DFT results

DFT (PBEsol) gives SrCaNCl (P-3m1, No. 164) a volume of 20.4 Å³/atom. HSE12s gives ordered Co3Si0.5Ge0.5 (Fm-3m, No. 225) a volume of 12.3 Å³/atom. Experimentally, unstrained ZrGeO4 (I41/a) has a volume of 10.41 Å³/atom (diffraction). MACE-MPA-0 (machine-learned potential) gives zirconium germanate (Cmmm, No. 65) (under biaxial strain of -1.5% in the (010) plane) a volume of 11.2 Å³/atom. TM gives ScHf4Ti (Amm2, No. 38) a volume of 21.3 Å³/atom. DFT (PBEsol) predicts that In2ZnGeN4 (I-4, No. 82) has a volume of 13.2 Å³/atom. DFT (r2SCAN) gives NbNi2 (Immm, No. 71) a volume of 12.8 Å³/atom. DFT (PBEsol) gives GeSi2 (P-3m1, No. 164) (under biaxial strain of +0.5% in the (0001) plane) a volume of 21.0 Å³/atom. PET-OMat-S (machine-learned potential) predicts that MgSc2N (P63/mmc) has a volume of 17.9 Å³/atom. optB88-vdW predicts that ruthenium monoboride (P-6m2, No. 187) has a volume of 10.3 Å³/atom. DFT (PBEsol) gives K2TlInI4 (P2/m) a volume of 41.9 Å³/atom. In the lab, KAlSiO4 (P63) shows a volume of 14.32 Å³/atom (diffraction). revTPSS predicts that KAlSiO4 (I-4, No. 82) has a volume of 15.8 Å³/atom. In the lab, unstrained RuO2 (P42/mnm) shows a volume of 10.45 Å³/atom (diffraction). MS1 predicts that ruthenium dioxide (P42/mnm, No. 136) (under biaxial strain of +1.5% in the (110) plane) has a volume of 10.8 Å³/atom. PET-OMat-S (machine-learned potential) predicts that K2NaBr3 (Immm, No. 71) has a volume of 34.3 Å³/atom. DFT (r2SCAN) predicts that ordered Sc0.75In0.25N (I4/mmm, No. 139) (uniaxial strain ε = -2% along [001]) has a volume of 11.7 Å³/atom. hybrid DFT (HSE06) gives ordered Mg0.4Cd0.4Hg0.2Se0.2Te0.8 (Cm, No. 8) (under biaxial strain of -2% in the (010) plane) a volume of 32.6 Å³/atom. DFT (PBEsol) gives Sn2GeSi (Fmm2) (-1.5% biaxial strain in the (100) plane) a volume of 28.8 Å³/atom.